| Formula | Symmetry | System | Functional | Mean atomic volume [A^3/atom] | lab value |
|---|---|---|---|---|---|
| B2 RuTi | - | - | LDA | 13.8 | volume 14.47 Å³/atom (diffraction) |
| Cu3AsSe3S | R3m | - | revPBE | 22.2 | - |
| 4H-silicon carbide | P6$_3$mc, No. 186 | [0001] axis strained uniaxially by +1% | EDIP (force field) | 10.4 | unstrained SiC (R3m): volume 10.35 Å³/atom (diffraction) |
| orthorhombic GaAl$_7$N$_8$ | Pmm2, No. 25 | [001] axis strained uniaxially by +1% | PBEsol | 10.6 | - |